DFT results

Crystal	Symmetry	Case	Functional	Remark	Result	experiment
Sc2GaN3	No. 139	at a pressure of 6 GPa	r2SCAN	-	calculated Eg^dir 0.857 eV	-
Mg3HgS3Te	No. 25	-	GW (G₀W₀@HSE06)	-	calculated Eg^dir 2.289 eV	-
KRhTe2	R-3m	-	HSE06	-	calculated Eg^dir 1.350 eV	-
ordered In0.5Al0.5N	No. 115	-	GW (G₀W₀@PBE)	-	calculated Eg^dir 2.095 eV	In0.5Al0.5N (alloy, wurtzite, P63mc): optical gap 2.56 eV (film, sputtered on sapphire, degenerate n-type 10^20-10^21 cm-3, Burstein-Moss shifted)
Pb6S5Se	No. 12	-	HLE17	-	calculated Eg^dir 1.294 eV	-
ZnCrO4	P2/c	-	r2SCAN	-	calculated Eg^dir 0.935 eV	-
chalcopyrite MgSiAs2	I-42d	-3% biaxial strain in the (001) plane	v2-sregTM	-	calculated Eg^dir 1.628 eV	unstrained MgSiAs2 (I-42d): band gap 1.83 eV
InAlS3	No. 161	-	B3LYP	-	calculated Eg^dir 3.001 eV	-
BaAgAuF6	No. 5	under +4.5% shear between [001] and [010]	r2SCAN	-	calculated Eg^dir 0.859 eV	-
Sn2PtS3Se3	No. 156	uniaxial strain ∥ [0001]: -1.2%	LDA	doubtful: the gap is so narrow that the bands may be crossed or inverted	calculated Eg^dir 1.014 eV	-
delafossite silver aluminum oxide	No. 166	-	HSE06	-	calculated Eg^dir 4.194 eV	-
Ca2AlNbO6	I4/m	on the lattice of Sr2AlNbO6	HSE06	-	calculated Eg^dir 4.811 eV	-
Cu3N (cuprous nitride)	No. 221	uniaxial strain ∥ [111]: -1.5%	HSE06	-	calculated Eg^dir 1.665 eV; ΔE vs. the undeformed cell 0.620 meV per atom; axial stress under uniaxial loading (tensile positive) -0.933 GPa	Cu3N (Pm-3m): smallest direct gap 1.9 eV (direct Tauc gap, N-rich film sputtered in N2+Ar at 5.0 Pa, surface oxidised, transmission)
BaNiF6 (barium hexafluoronickelate(IV))	No. 166	-	LDA	-	calculated Eg^dir 1.311 eV	-
SiBr2Cl	No. 12	at a pressure of 1 GPa	HSE06+D3	-	calculated Eg^dir 5.459 eV	-
Rb2I2BrCl	Cm	+1.12% shear strain between [001] and [010]	B1WC	-	calculated Eg^dir 3.052 eV	-
GaAlAsSb	No. 156	-	r2SCAN	doubtful: the gap is so narrow that the bands may be crossed or inverted	calculated Eg^dir 0.051 eV	-
Li2H6PtO6	P-3	-	GW (G₀W₀@HSE06)	-	calculated Eg^dir 6.152 eV	-
K3VO4 (tripotassium vanadate)	No. 121	-1% (001) biaxial strain	HSE06	-	calculated Eg^dir 5.253 eV	-
ordered Mg0.75Zn0.25O	No. 187	at a pressure of 1.5 GPa	LAK	-	calculated Eg^dir 3.489 eV	-
Li5CuO2Te	P4/mmm	-	HSE06	-	calculated Eg^dir 2.283 eV	-
KAlSeTe	No. 24	-	DD-r2SCANH	-	calculated Eg^dir 4.180 eV	-
LiSc2TaO6	No. 146	-	HSE06	-	calculated Eg^dir 6.085 eV	-
Ag2Ga2TeSe3	C2	on the lattice of Ag2Al2TeSe3	evGW0@r2SCAN	-	calculated Eg^dir 1.358 eV	-
BaMgAsF	No. 129	-	rev-vdW-DF2	-	calculated Eg^dir 1.824 eV	-
AgCs2AlF6	No. 225	fixed AgTl2AlF6 cell	HSE06	-	calculated Eg^dir 5.707 eV	-
RbBiS2	No. 160	-	SCAN	-	calculated Eg^dir 1.897 eV	-
Ac2YTl3Te6	No. 12	+1% (010) biaxial strain	HSE06	-	calculated Eg^dir 2.171 eV; ΔE vs. the undeformed cell 1.301 meV per atom; avg. in-plane stress (+ = tension) 0.528 GPa	-
CaCO3 (calcium carbonate)	No. 155	-	MS-PBEl	-	calculated Eg^dir 6.018 eV	-
Na2CdBr4	No. 65	-	r2SCANh	-	calculated Eg^dir 4.459 eV	-
CaZnOSe	No. 186	-	DD-PBE0+SOC	-	calculated Eg^dir 3.386 eV	-
Na2BeGeSe3S	No. 1	-0.75% (001) biaxial strain	LDA	-	calculated Eg^dir 2.067 eV	-